DFT results

- Ga2AlP2As in Cm, (010) surface, 3.9 Å film: PBE computed E_gap 1.88 eV
- Mo1 W2(10-10) surface in P-3m1, 3.9 Å thick film: PBEsol computed E_gap 0.00 eV
- Ge9 Si2 Sn1 in Cm: GFN1-xTB (tight binding) (remark: doubtful: the gap is so narrow that the bands may be crossed or inverted) computed E_gap 0.14 eV
- α-AgGaO2 in R-3m: HSE06@PBE computed E_gap 1.88 eV; vs experiment: band gap = 2.38 eV (α, delafossite)
- CsCl-type CoSi in Pm-3m, (110) surface, 5.9 Å film: PBE computed E_gap 0.00 eV
- As1 In2 P1 in P-4m2: PBE+D4 (remark: doubtful: the gap is so narrow that the bands may be crossed or inverted) computed E_gap 0.11 eV
- Pt1 Ti1, (100) surface slab, ~9 Å thick, outermost Pt replaced by Au: PBEsol computed E_gap 0.00 eV
- rock-salt AlAs in Fm-3m, (001) surface, 13.1 Å film: PBE computed E_gap 0.00 eV; vs experiment: bulk AlAs (F-43m): band gap = 2.15 eV (300 K)
- Mo1 Si6 W2(001) surface in C2/m, 8.9 Å thick film: PBE computed E_gap 0.00 eV
- AlBiO3 in R-3: PBE+D3(BJ) computed E_gap 2.96 eV
- B1 zirconium nitride(001) surface, 9.2 Å thick film: RPBE computed E_gap 0.00 eV; vs experiment: bulk ZrN (Fm-3m): band gap = 0 eV (a metal, no gap)
- Ge1 Si5 in Pm: PBE0@PBE computed E_gap 1.63 eV